Calculated properties

[PET-OMAD-S (machine-learned potential)] Ge3C (space group R3m): compression modulus = 95 GPa
[vdW-DF3-opt2] hcp elemental ruthenium, +3% [11-20] uniaxial strain: lowest optical-branch frequency at the BZ center (negative for an imaginary mode) = 190.5 cm^-1
[HSE] HfTiAg2 intermetallic (space group P4mm): heat of formation = -0.05 eV per atom
[PBEsol+SOC] Sn2C (tin carbide) (space group Fm-3m): density of states within about 0.2 eV of the Fermi energy = 0.276 states/eV per atom, Fermi-surface average of vF = 7.061 10⁵ m/s
[GGA-PBEsol] HfPd intermetallic (space group Pmma): heat of formation = -0.63 eV per atom; vs lab value: HfPd (Cmcm): formation enthalpy = -134.8 kJ/mol (high-temperature mixing calorimetry at 1400 K)
[r²SCAN] Pb3Hf2SnO9 (space group P3m1): volume = 14.2 Å3/atom
[SG4] Sr4NaB3N6 (space group Im-3m): heat of formation = -1.02 eV per atom
[PBEsol+D3(BJ)] Mg3HgSe4 (magnesium mercury selenide) (space group P-43m): lowest optical-branch frequency at the BZ center (negative for an imaginary mode) = 36.03 cm^-1
[r²SCAN] MgCdZn2 intermetallic (space group I4/mmm), in the MgAuZn2 lattice: (ρλ)_ab = 8.357 10⁻¹⁶ Ω m², ρλ along the c-axis = 7.992 10⁻¹⁶ Ω m²
[M05-2X] MgZn7SSe7 (space group P3m1): calculated bandgap energy = 5.07 eV
[PBEsol on HSE06 bands with spin–orbit coupling] InGaN2 (space group R-3m), -0.8% biaxial strain in the (10-10) plane: mean mobility of electrons over crystal directions at 300 K = 492.9 cm² V⁻¹ s⁻¹, electron mobility μn (avg. in strained plane, T = 300 K) = 517.4 cm² V⁻¹ s⁻¹, out-of-plane component of the electron mobility μn under in-plane strain (300 K) = 443.9 cm² V⁻¹ s⁻¹
[HSE12s] AlGaTe3 (aluminum gallium telluride) (space group Cc), +2% biaxial (100) strain at constant perpendicular cell length (remark: without LO-TO splitting): highest-frequency Γ mode without LO–TO splitting = 340 cm^-1
[MN15-L] KSnH (potassium tin hydride) (space group Ama2): orientationally averaged effective hole mass (harmonic average) = 0.379 m₀
[SG4] B2 AlPd (space group Pm-3m), (001) biaxial strain, ε = -1.2% (remark: doubtful: the k-mesh, or the interpolation on it, may be too coarse): volume = 14.0 Å3/atom
[HSEsol] Fr2AsOCl4F (space group I4mm), -2.4% [001] uniaxial strain: volume = 28.1 Å3/atom
[M06-2X] CuAuGa2S4 (space group I-4): calculated bandgap energy = 4.70 eV
[r²SCAN] Cs3RbCu2As2 (cesium rubidium copper arsenide) (space group Pm): mean bond length at the As site for 2-fold coordination = 2.321 angstrom
[GGA-PBEsol] RbLiMgTe2 (rubidium lithium magnesium telluride) (space group I-4m2): volume = 31.1 Å3/atom
[GGA-PBEsol] Ti2Ni (space group I4/mcm), on the lattice of Hf2Ni: lowest optical-branch frequency at the BZ center (negative for an imaginary mode) = 65.42 cm^-1
[PET-OMat-S (machine-learned potential)] MgHg4Se2Te3 (space group R3m): heat of formation = -0.30 eV per atom
[PET-MAD-S 1.6 (machine-learned potential)] Al4Ga2N3As3 (space group Cm), +1.6% [100] uniaxial strain, lateral dimensions fixed (remark: doubtful: this method may have relaxed the cell to another structure than the given one): lowest optical-branch frequency at the BZ center (negative for an imaginary mode) = 44.27 cm^-1
[GGA-PBEsol] ThOsH6 (thorium osmium hydride) (space group R-3m): low-frequency dielectric constant = 42.1
[MACE-MPA-0 (machine-learned potential)] TaCu2In intermetallic (space group Fm-3m), in the TaOs2In lattice (remark: without LO-TO splitting): highest-frequency Γ mode without LO–TO splitting = 158 cm^-1
[SevenNet-0 (machine-learned potential)] PbTe2 (lead telluride) (space group Pnnm): volume = 39.0 Å3/atom
[GGA-PBEsol] LaRu2In2B (lanthanum ruthenium indium boride) (space group P4/mmm): heat of formation = -0.37 eV per atom
[PET-MAD-S 1.6 (machine-learned potential)] MgPtZn intermetallic (space group Amm2): GH = 41.53 GPa, Hill Young's modulus EH = 111.0 GPa, Poisson's ratio νH in the Hill approximation = 0.336, polycrystalline longitudinal elastic wave velocity vl = 4.021 km s⁻¹, speed of sound (shear waves, polycrystal) = 1.998 km s⁻¹, Debye characteristic temperature from elastic data = 269.8 K
[PET-OMAD-S (machine-learned potential)] W3Cr intermetallic (space group Pm-3n): polycrystalline longitudinal elastic wave velocity vl = 5.296 km s⁻¹, speed of sound (shear waves, polycrystal) = 2.847 km s⁻¹, Debye characteristic temperature from elastic data = 385.0 K
[HISS] Ag4Al3 intermetallic (space group Immm), (001) biaxial strain, ε = +2%: calculated bandgap energy = 0.00 eV
[r²SCAN+D3(BJ)] Y3Si2 (yttrium silicide) (space group R-3m): heat of formation = -0.44 eV per atom
[BEEF-vdW] TaNb3V6Al2 (space group R3m): heat of formation = -0.14 eV per atom
[GGA-PBEsol] Zn2Li2RbCsO4 (space group C222): compression modulus = 55 GPa
[PET-OMat-S (machine-learned potential)] BaCaCuAl intermetallic (space group R3m): compression modulus = 18 GPa